Computed values

GGA-PBE predicts that CuInSe2 (P3m1) (remark: doubtful) has an elastic stiffness c44 of 13.14 GPa, a ν_VRH of 0.340, a longitudinal acoustic velocity (polycrystalline average) of 3.636 km/s, an isotropic aggregate VS of 1.792 km/s and an elastic Debye temperature θD of 203.6 K. In experiments on CuInSe2 (I-42d), the Poisson's ratio is 0.35 (polycrystal, 295 K, from pulse-echo speeds of sound), the longitudinal speed of sound is 4.143 km/s (polycrystal, 295 K, ultrasonic pulse-echo) and the transverse speed of sound is 1.982 km/s (polycrystal, 295 K, ultrasonic pulse-echo). In experiments on CuInSe2 (chalcopyrite, I-42d), the Debye temperature is 221.9 K. PW91 predicts that magnesium germanium nitride (P3m1, no. 156) has an elastic stiffness c44 of 51.03 GPa. GW (G0W0 from PBE) predicts that Sc3InN4 (Cmmm) (+2% uniaxial strain along [001]) has a calculated VBM–CBM gap of 1.7 eV. GLLB-SC gives MgCdSe₂ (P6₃mc, no. 186) a calculated VBM–CBM gap of 2.5 eV. GGA-PBEsol predicts that Mg3ZnO4 (Cmmm) (-1% biaxial strain in the (001) plane) (remark: without LO-TO splitting) has a highest-frequency Γ mode without LO–TO splitting of 568 1/cm. r2SCAN+D3(BJ) gives AsGaSe₂Te (R3m, no. 160) an average volume per atom of 24 Å³/atom. DFT-LDA predicts that a nanosheet of InSb₃Se₂Te₄ (remark: doubtful) has a VBM depth below vacuum of 5.2 eV. MACE-MPA-0 (machine-learned potential) predicts that Pd₂Ni₂SiGe₃ (Pm, no. 6) (+2.4% biaxial strain in the (001) plane) has an average volume per atom of 15 Å³/atom. MACE-MPA-0 (machine-learned potential) gives hcp osmium a softest optical mode frequency at q = 0 (negative if unstable) of 158.9 1/cm. GGA-PBEsol gives rock-salt tin antimonide (+3% biaxial strain in the (001) plane) an average volume per atom of 30 Å³/atom. When unstrained SnSb (Fm-3m) is measured, the volume is 28.79 Å³/atom (diffraction). PW91 gives Co₃NiSi₈ (Pmmm, no. 47) a calculated VBM–CBM gap of 0.0 eV. GGA-PBEsol gives NaAg₄P₂ (R3̄m, no. 166) a formation energy of 0.0 eV per atom. PBEsol0 gives disodium oxide (Pn3̄m, no. 224) a calculated Eg (direct) of 2.512 eV. HSE06@PBE gives Cs₂PbSnCl₆ (P4/m, no. 83) (-1% uniaxial strain along [110]) a calculated Eg (direct) of 1.923 eV. MACE-MPA-0 (machine-learned potential) predicts that monoclinic CoGe (C2/m) (+3% shear strain between [010] and [100]) has a strain energy per atom of 3.422 meV per atom and a shear stress of 2.755 GPa. vdW-DF-cx gives CsAu3O2 (P-3m1) (remark: doubtful: it relaxed to a cell whose proportions differ from the given one's by over 8%) a hole eff. mass (directional harmonic avg.) of 0.458 mₑ.